Computed values

r2SCAN meta-GGA run on Sc30Ta6(CN)N35 (Cm), spin-unpolarized finished: energy of formation = -1.99 eV/atom
r²SCANh run on ordered Sr5.75Ca0.25SnO8 (Cmmm) finished: energy of formation = -2.79 eV/atom
r2SCAN meta-GGA run on Bi3GaS6 (Cmc21) finished: energy of formation = -0.49 eV/atom
r2SCAN meta-GGA run on Y2Ni3Si5 (Ibam) finished: energy of formation = -0.81 eV/atom
r2SCAN meta-GGA run on K3In2Te4 (P-1) finished: energy of formation = -0.91 eV/atom
r²SCAN+rVV10 run on LaAg3Sn2 (C2/m) finished: energy of formation = -0.38 eV/atom
r2SCAN meta-GGA run on CsZnTl4 (Cmcm) finished: energy of formation = -0.01 eV/atom
r²SCAN+rVV10 run on BaSi (Cmcm) finished: energy of formation = -0.56 eV/atom; vs observed: formation enthalpy = -100.2 kJ/mol, or -0.5193 eV/atom (powder, Knudsen effusion vapour pressures)
r²SCAN+rVV10 run on CsInTe (Cmcm) finished: energy of formation = -0.84 eV/atom
r²SCAN+rVV10 run on BaCaNi (P21/m) finished: energy of formation = 0.01 eV/atom
r2SCAN meta-GGA run on CaPd5Ge2 (Immm) finished: energy of formation = -0.62 eV/atom
r2SCAN meta-GGA run on Sc2AsS (R-3m) finished: energy of formation = -1.87 eV/atom
r2SCAN meta-GGA run on Sr2AgIn3 (Cm) finished: energy of formation = -0.53 eV/atom
r²SCAN+rVV10 run on rock-salt neodymium monoantimonide finished: energy of formation = -1.45 eV/atom; vs observed: formation enthalpy = -58.8 kcal/mol, or -1.27 eV/atom (NaCl type)
r2SCAN meta-GGA run on CuMg2InSe4 (I-42m) finished: energy of formation = -1.00 eV/atom
r2SCAN meta-GGA run on AgBe16Sn15As32 (P-4) finished: energy of formation = -0.21 eV/atom